FePtNi₄ (No. 65), ε_biax = +1.5% in the (100) plane | r2SCAN | electronic density of states near the Fermi level (within about 0.2 eV): 0.752 states/eV per atom | spin polarization P close to the Fermi level: -58.82 % | largest atomic spin magnetic moment: 3.259 μ_B | E_strained − E_unstrained: 3.890 meV/atom | mean biaxial stress (tension positive): 3.542 GPa
V₇Ge (No. 200) | PBEsol | Poisson's ratio (Voigt–Reuss–Hill average): 0.304 | longitudinal sound speed in the polycrystalline material: 6.800 km/s | v_t (polycrystal): 3.606 km/s | θ_D^el: 509.9 K
CoCu3 (Pm-3m) | r2SCAN+rVV10 (remark: doubtful: it includes the strain energy of another functional's geometry) | enthalpy of formation: 0.13 eV/atom
HgSiS (No. 156) | r2SCAN+rVV10 | crystallographic density D_x: 6.220 g/cc | average nearest-neighbour interatomic distance: 2.631 Å | a-axis lattice constant: 3.286 Å | mean bond length between the Si site and its 3 nearest neighbours: 2.304 Å
KNaZnCdBiSb (P3m1) | PET-OMAD-S (machine-learned potential) | Hill shear modulus: 12.63 GPa | modulus of elasticity (Hill average): 32.03 GPa | elastic stiffness coefficient c11: 59.85 GPa | elastic stiffness coefficient c12: 22.01 GPa | elastic stiffness coefficient c13: 15.97 GPa | elastic stiffness coefficient c33: 18.94 GPa
Pt₂SnSi₂ (No. 194) | BEEF-vdW | atomic volume: 18.3 Å³/atom
Mg₂PbH₆ (No. 162) | HSE06 | crystallographic density D_x: 3.821 g/cc | average nearest-neighbour interatomic distance: 2.001 Å | a-axis lattice constant: 5.128 Å | length of lattice vector c: 4.998 Å | mean bond length between the H site and its 2 nearest neighbours: 1.958 Å
UGeSe (I4/mmm) | PBEsol | crystallographic density D_x: 10.58 g/cc | average nearest-neighbour interatomic distance: 2.817 Å | a-axis lattice constant: 3.902 Å | length of lattice vector c: 16.06 Å | mean bond length between the Se site and its 5 nearest neighbours: 2.858 Å; vs observed: a = 3.932, c = 16.966 Å (X-ray powder diffraction); UGeSe (tetragonal, P4/nmm): density 9.86 g/cm³ (calculated from X-ray lattice parameters)
Os₄IrCoSi₂ (No. 115), using the Mo₄IrCoSi₂ cell parameters | PBEsol | total magnetic moment per atom: 0.25 μB per atom
Li₂Ga₂O₃Te (No. 5) | PBEsol | crystallographic density D_x: 3.987 g/cc | average nearest-neighbour interatomic distance: 1.953 Å | a-axis lattice constant: 8.861 Å | lattice parameter b: 5.188 Å | length of lattice vector c: 6.674 Å | β angle of the conventional unit cell: 116.7 °
VTe2 (P63mc) | r2SCAN+rVV10 (remark: doubtful) | atomic volume: 26.4 Å³/atom; vs observed: VTe2 (C2/m): volume 24.47 Å³/atom (diffraction)
Cd₄MnS₄Se (No. 82), FM spin arrangement | mBJ | largest atomic spin magnetic moment: 4.277 μ_B
B31 RhGe, sheared by +1.5% between the [010] and [001] axes | r2SCAN | average nearest-neighbour interatomic distance: 2.475 Å | d_min(Rh–first shell): 2.475 Å | longest Rh–X distance (X = first-shell neighbor): 2.557 Å
MgLa₂SnO₆ (No. 148) | WC | atomic volume: 13.0 Å³/atom
antiperovskite La₃InN (No. 221) | vdW-DF-cx | electronic density of states near the Fermi level (within about 0.2 eV): 0.526 states/eV per atom
MnFe₂Co₄Ni₂ (No. 156) | PET-OMat-S (machine-learned potential) | enthalpy of formation: 0.03 eV/atom
hexagonal close-packed Lu, +0.75% uniaxial deformation along [11-20] | HSE06 | theoretical electronic band gap: 0.00 eV; vs observed: unstrained Lu (P63/mmc): band gap 0 eV (a metal, no gap)
WSn₄S₈Se₂ (No. 156) | HSE06 | theoretical electronic band gap: 0.00 eV
Cd₄Mn₆TeS₃Se₆ (No. 6) | PBEsol | atomic volume: 25.5 Å³/atom
B₆NP₄As (No. 156) | PET-MAD-S 1.6 (machine-learned potential) | atomic volume: 11.1 Å³/atom
YInGaN₃ (No. 44) | r2SCAN | electron effective mass: 0.12 m0
AgCd2GaS4 (Pmn21), -2.4% uniaxial strain along [001] | HSE12s | theoretical electronic band gap: 2.44 eV; vs observed: unstrained AgCd2GaS4 (orthorhombic, Pmn21): optical gap 2.15 eV (300 K)
BaLaO (P4/nmm) | MACE-MPA-0 (machine-learned potential) | atomic volume: 38.0 Å³/atom
FeCo₃ (No. 194) | EAM (force field) | bulk elastic modulus: 171 GPa
Nb₂ZrSeTe₅ (No. 156), ε_biax = +2.4% in the (0001) plane | r2SCAN+D3(BJ) | strain along the (0001) plane normal: -1.595 %
LaRu2Zn2C (P4/mmm) | HSE06 | atomic volume: 15.8 Å³/atom
Co₇SnAl₄ (No. 164) | PBEsol (remark: without LO-TO splitting) | highest-frequency Γ mode without LO–TO splitting: 386 cm^-1
PbSiO3 (P2/c) | LDA | theoretical electronic band gap: 2.99 eV
MgRh6Pt (C2/m), at 7.5 GPa | MACE-MPA-0 (machine-learned potential) | atomic volume: 14.0 Å³/atom
VFe2Al (Fm-3m) | PET-OMat-S (machine-learned potential) | atomic volume: 11.6 Å³/atom
KMn₂H₇ (No. 65) | PBEsol (remark: without LO-TO splitting) | highest-frequency Γ mode without LO–TO splitting: 1568 cm^-1
Ag₂InF₅ (No. 63), (010)-plane biaxial strain: +1%, cell clamped out of plane | LDA | theoretical electronic band gap: 0.90 eV